Q: What does r²SCAN give for La2GaGe6 (C2/m, #12)?
A: The ΔHf is -0.51 eV per atom.

Task: estimate the r²SCAN result for TaNi4Pt (F-43m, #216).
Answer: ΔHf -0.39 eV per atom

Q: What does r²SCAN give for SrMg11 (I41/amd, #141)?
A: The ΔHf is -0.03 eV per atom.

Task: estimate the r²SCAN result for Ca3Pd2Ag7 (R-3m, #166).
Answer: ΔHf -0.29 eV per atom

Task: estimate the r²SCAN result for Co2FeSi (P4/mmm, #123).
Answer: ΔHf -0.30 eV per atom
In experiments on Co2FeSi (Fm-3m), the formation enthalpy is -154 kJ/mol, or -0.398 eV/atom (powder, 298 K, high-temperature direct synthesis calorimetry).

Task: estimate the r²SCAN result for NbFe9Al2 (P4/mmm, #123).
Answer: ΔHf -0.06 eV per atom

Task: estimate the r2SCAN+rVV10 result for LaAg8Te6 (R-3).
Answer: ΔHf -0.35 eV per atom

Task: estimate the r²SCAN result for Ca5Au4 (P21/c, #14).
Answer: ΔHf -0.80 eV per atom

Task: estimate the r2SCAN+rVV10 result for Bi4As3 (R-3m, #166).
Answer: ΔHf 0.07 eV per atom

Task: estimate the r2SCAN+U result for Ni3Co3Te2O16 (Cm, #8).
Answer: ΔHf -0.97 eV per atom

Task: estimate the r²SCAN result for Sc7Ag2Te2 (Imm2, #44).
Answer: ΔHf -0.57 eV per atom

Task: estimate the r²SCAN result for Cu2O(SeO4) (C2/m, #12).
Answer: ΔHf -0.69 eV per atom

Task: estimate the r2SCAN+U+rVV10 result for CsLaCoCl6 (C2).
Answer: ΔHf -2.03 eV per atom

Q: What does r2SCAN+rVV10 give for NaTbSe2 (R-3m, #166)?
A: The ΔHf is -2.00 eV per atom.

Q: What does r²SCAN give for Ti5Ge2Si2 (Cmce, #64)?
A: The ΔHf is -0.75 eV per atom.

Task: estimate the r²SCAN result for YSc2Ru (Cmcm).
Answer: ΔHf -0.32 eV per atom

Q: What does r²SCAN give for Ca3Pd2Pt7 (R-3m, #166)?
A: The ΔHf is -0.82 eV per atom.

Task: estimate the r²SCAN result for Gd7Pt3 (P63mc).
Answer: ΔHf -0.85 eV per atom

Q: What does r2SCAN+rVV10 give for Rb4CePm3S8 (R-3m, #166)?
A: The ΔHf is -2.14 eV per atom.

Task: estimate the r²SCAN result for K3LiRhO4 (C2/c, #15).
Answer: ΔHf -1.46 eV per atom

Q: What does r2SCAN+rVV10 give for Sr4SiAs4 (P-43n, #218)?
A: The ΔHf is -1.24 eV per atom.

Task: estimate the r²SCAN result for Bi6ZnO8(SO4)2 (C2, #5).
Answer: ΔHf -1.48 eV per atom

Task: estimate the r2SCAN+rVV10 result for C6H5NS4 (P21/c).
Answer: ΔHf 0.12 eV per atom

Q: What does r2SCAN+U give for Li6CuB4O10 (P1, #1)?
A: The ΔHf is -2.37 eV per atom.

Q: What does r²SCAN give for Mg4MnNb3N8 (R-3m, #166)?
A: The ΔHf is -1.12 eV per atom.

Q: What does r2SCAN+U give for MgZnMnF6 (P-31c, #163)?
A: The ΔHf is -3.12 eV per atom.

Task: estimate the r²SCAN result for SrPtGe (P213, #198).
Answer: ΔHf -1.00 eV per atom

Task: estimate the r2SCAN+rVV10 result for BaInGeF (P4/nmm, #129).
Answer: ΔHf -1.87 eV per atom

Task: estimate the r2SCAN+rVV10 result for C16H13BrN2O5Pd (P-1).
Answer: ΔHf -0.22 eV per atom

Q: What does r²SCAN give for TaMoNi14 (P4/mmm, #123)?
A: The ΔHf is -0.06 eV per atom.

Task: estimate the r²SCAN result for Sc4SeS4 (C2/m).
Answer: ΔHf -2.12 eV per atom

Q: What does r²SCAN give for Y3Ir5B2 (P4/mbm, #127)?
A: The ΔHf is -0.79 eV per atom.